DFT results

Calculations on Al6Ti2Ta in C222, No. 21 (5 GPa) with PBEsol yield an average volume per atom of 16 Å^3/atom.
Experimentally, ZnSiO3 (C2/c) has a volume of 11.05 Å³/atom (diffraction). Calculations on ZnSiO3 in Ibam with PBEsol yield an average volume per atom of 14 Å^3/atom.
Calculations on MoSeTe in R3m (-2.4% biaxial strain in the (0001) plane) with optB86b-vdW yield an average volume per atom of 22 Å^3/atom.
Experiment gives unstrained NbLiO3 (R-3) a volume of 11.26 Å³/atom (diffraction). Calculations on ilmenite NbLiO3 ((0001) plane strained biaxially by -0.75%) with PET-OMAD-S (machine-learned potential) yield an average volume per atom of 11 Å^3/atom.